compound & symmetry & system & theory & remark & result & observed \\
\hline
YBiOS2 & Ima2 & - & LDA & doubtful: it includes the strain energy of another functional's geometry & enthalpy of mixing ΔH_mix from the Ibam end members Bi2OS2 and Y2OS2 -0.366 meV per atom & - \\
Hg5S2Se3 & Imm2 & - & PBEsol & - & formation enthalpy -0.20 eV/atom & - \\
BaRh2GeAs & Fmm2 & - & LDA & - & D(E) averaged from about 0.4 eV below to about 0.4 eV above E_F 0.521 states/eV per atom & - \\
HfPt2S2Se4 & Cm & - & rVV10 & doubtful & hole effective mass m_h* harmonically averaged over directions 0.590 m0 & - \\
CaMgSi2N4 & I-4 & - & PBEsol & - & C33 129.0 GPa; C44 128.3 GPa; ν (Hill average) 0.269; longitudinal sound speed in the polycrystalline material 8.785 km s⁻¹; transverse sound velocity v_t of the polycrystalline aggregate 4.941 km s⁻¹; Debye temperature from elastic wave velocities 730.8 K & - \\
Zn3S2Se & I-4m2 & -1.5% biaxial strain in the (100) plane, other dimensions held & LDA & - & calculated lowest direct bandgap 1.606 eV & - \\
SiBr4 & I-42m & at 2 GPa & PET-OMAD-S+D3(BJ) (machine-learned potential) & - & mean atomic volume 26.6 Å³/atom & SiBr4 (P21/c) at ambient pressure: volume 33.91 Å³/atom (147 K, diffraction) \\
LaAlSe2 & P21/m & - & TPSS & - & mean atomic volume 24.3 Å³/atom & - \\
Ca3Mg2Cu2As4 & P-3m1 & on the lattice of Sr3Mg2Cu2As4 & LAK & - & calculated E_gap 0.63 eV & - \\
W2SiP & P4mm & - & r2SCAN & - & room-temperature resistivity 12.2 μΩ-cm & - \\
SnGe4C & P3m1 & - & PBEsol & - & mean atomic volume 20.9 Å³/atom & - \\
NaAg3ZrSe4 & P-43m & +1% biaxial strain in the (111) plane & LDA & - & energy relative to the unstrained structure 0.536 meV per atom; direction-averaged in-plane stress σ_ip (positive for tension) 0.395 GPa & - \\
Mg5PdIn & P4/mmm & - & BLYP & - & D(E) averaged from about 0.2 eV below to about 0.2 eV above E_F 0.355 states/eV per atom & - \\
As2OSeS & P1 & -2.4% biaxial strain in the (010) plane & rVV10 & - & lowest optical phonon frequency at Γ (imaginary shown as negative) 47.91 cm⁻¹ & - \\
ZrNbSe4 & P2/m & - & r2SCAN+D3(BJ) & - & mean atomic volume 23.5 Å³/atom & - \\
Sr2NbO4 & I4/mmm & +1% uniaxial strain along [110] & PBEsol & without LO-TO splitting & top zone-centre optical mode 629 cm⁻¹ & - \\
WSn & P6/mmm & on the lattice of VSn & r2SCAN & - & room-temperature resistivity 16.5 μΩ-cm & - \\
AgAcPH & P4/nmm & +1.2% shear strain between [100] and [001] & r2SCAN & - & energy relative to the unstrained structure 0.468 meV per atom; shear stress σ_s 0.654 GPa & - \\
LiFeCl4 & I-4 & - & PET-OMat-S (machine-learned potential) & doubtful: it relaxed to a cell whose proportions differ from the given one's by over 8% & B_0 4 GPa & - \\
YMoN3 & Ama2 & - & PET-OMat-S (machine-learned potential) & without LO-TO splitting & top zone-centre optical mode 893 cm⁻¹ & - \\
GaAl3N4 & P-4m2 & - & r2SCAN & - & mean atomic volume 10.7 Å³/atom & - \\
AlPS4 & I222 & - & PBEsol+D3 & doubtful: it includes the strain energy of another functional's geometry & structural energy difference relative to the I-4 form 20.70 meV per atom & - \\
Ir3NiSi2 & P-4m2 & - & PBEsol & without LO-TO splitting & top zone-centre optical mode 415 cm⁻¹ & - \\
Zr2Sn & I4/mmm & - & r2SCAN & without LO-TO splitting & top zone-centre optical mode 204 cm⁻¹ & - \\
VSn3 & I4/mmm & - & LDA & - & D(E) averaged from about 0.2 eV below to about 0.2 eV above E_F 0.966 states/eV per atom; mean carrier speed at the Fermi energy 3.604 10⁵ m/s; spin polarisation near the Fermi level 41.11 % & - \\
WPtS2Se2 & C2/m & - & r2SCAN & doubtful: it includes the strain energy of another functional's geometry & formation enthalpy -0.32 eV/atom & - \\
S & C2/m & - & r2SCAN+D3(BJ) & - & avg. 1NN shell distance (S site) 1.881 Å & - \\
ScNi2B2 & C2/c & - & PBEsol & - & B_0 168 GPa & - \\
BaInZn2Ge & Imm2 & - & SevenNet-l3i5 (machine-learned potential) & - & modulus of rigidity (Hill average) 10.25 GPa; Young's modulus E in the Hill approximation 28.24 GPa; ν (Hill average) 0.377; longitudinal sound speed in the polycrystalline material 2.887 km s⁻¹; transverse sound velocity v_t of the polycrystalline aggregate 1.283 km s⁻¹; Debye temperature from elastic wave velocities 148.8 K & - \\
Na4BaSb2 & R-3m & - & AM05 & - & mean atomic volume 31.4 Å³/atom & - \\
PdNi2AgCu2 & Cmmm & - & HSE06 & doubtful & B_0 89 GPa & - \\
In5As4Sb & R3m & at 0.5 GPa & r2SCAN0 & - & calculated lowest direct bandgap 0.723 eV & - \\